C7H11ClN2O2S (P-1): theory against experiment

Volume
- calculated, r2SCAN+rVV10: 9.81 Å³/atom
- measured: 10.19 Å³/atom (100 K, diffraction)